DFT results

Cu3PS2Se2 (No. 5) ([100], [010] shear strain component = +6.75%) was studied in PBEsol, where its theoretical electronic band gap equals 0.32 eV.
NaPSeTe (No. 156) (at 3 gigapascals) was studied in PBEsol, where its cell volume per atom equals 28.3 A^3/atom.
LuScLa2O6 (No. 6) (+1% [001] uniaxial strain) was studied in CHGNet 0.3.0 (machine-learned potential), where its E_strain equals 0.458 meV atom⁻¹ and its axial stress under uniaxial loading (tensile positive) equals 1.007 GPa.
Hg2AsI (No. 160) (+1.6% (0001) biaxial strain) was studied in PBE, where its theoretical electronic band gap equals 0.00 eV.
Within PBEsol, Mo2WO9 (P-3m1) (at 7.5 GPa) is found to have a lattice parameter a of 5.309 Å, a length of lattice vector c of 6.501 Å, a density ρ of 5.438 g cm⁻³, a mean nearest-neighbour (NN) spacing of 1.875 Å, a min. W–1NN distance of 1.882 Å and a longest center-to-vertex distance in the W coordination polyhedron of 1.882 Å.
A sheet of CrGeTe3 was studied in HSE03, where its ionization potential equals 5.12 eV.
PbSnO2 (P4mm) was studied in LDA, where its cell volume per atom equals 18.0 A^3/atom.
GaInFeO4 (No. 160) was studied in PBE (remark: not the ground state), where its E_form equals -1.44 eV atom⁻¹.
Within BLYP+D3, Ca2BrI3 (P3m1) is found to have a conduction-band effective mass of 0.81 m0.
Within r2SCAN, Ta2NbC3 (I4/mmm) (+4.5% shear strain between [100] and [001]) is found to have a DOS within ~0.2 eV of EF of 0.272 states/eV per atom.
Within PBEsol, VTaS5 (No. 107) is found to have an E_form of -0.42 eV atom⁻¹.
Within rev-vdW-DF2, Ga5BAs6 (P3m1) is found to have an E_form of -0.16 eV atom⁻¹.
Within PET-OMAD-S (machine-learned potential), rutile-type WO2 is found to have a cell volume per atom of 11.0 A^3/atom. Experiment gives WO2 (P21/c) a volume of 11.09 Å³/atom (diffraction).
Within optB88-vdW, α-GaF3 is found to have a cell volume per atom of 11.5 A^3/atom. As measured, GaF3 (R-3c) has a volume of 11.77 Å³/atom (293 K, diffraction).
BiSbS3 (No. 8) was studied in PBE+D3(BJ), where its density ρ equals 5.877 g cm⁻³, its mean nearest-neighbour (NN) spacing equals 2.581 Å, its lattice parameter a equals 14.30 Å, its b equals 3.846 Å, its length of lattice vector c equals 8.794 Å and its β (conventional cell) equals 94.13 deg.
Within r2SCAN, PtCo2NiB4 (Pm) (-0.5% biaxial strain in the (100) plane) is found to have a longest center-to-vertex distance in the Ni coordination polyhedron of 2.217 Å and a strain perpendicular to the (100) plane of 0.535 %.
Within PBE, NbTi (No. 59) is found to have a cell volume per atom of 17.9 A^3/atom.
CoNi2Si6 (I4/mmm) was studied in PBEsol, where its E_form equals -0.53 eV atom⁻¹.
Within MACE-MPA-0 (machine-learned potential), SnTiAs2S2 (No. 44) is found to have a cell volume per atom of 22.6 A^3/atom.
Within GFN1-xTB (tight binding), GeSi3 (No. 187) (+1.5% (11-20) biaxial strain) is found to have a lowest zone-center optical phonon frequency (negative if imaginary) of 62.29 cm-1.
CoSe (No. 194) (with the lattice vectors of TiSe) was studied in PBE, where its DOS within ~0.2 eV of EF equals 1.657 states/eV per atom, its mean carrier speed at the Fermi energy equals 1.631 10⁵ m/s, its spin polarization around the Fermi energy equals -44.38 % and its maximum site-projected spin moment equals 1.078 μ_B.
NaNF6 (No. 225) was studied in PBEsol (remark: doubtful), where its lattice parameter a equals 7.729 Å.
Within LDA, a sheet of Sb4S3Se3 (+2% in-plane biaxial strain) is found to have a theoretical electronic band gap of 0.84 eV.
Ag2Na3F5 (No. 71) (+1% [001] uniaxial strain) was studied in PET-MAD-S 1.6 (machine-learned potential), where its cell volume per atom equals 13.5 A^3/atom.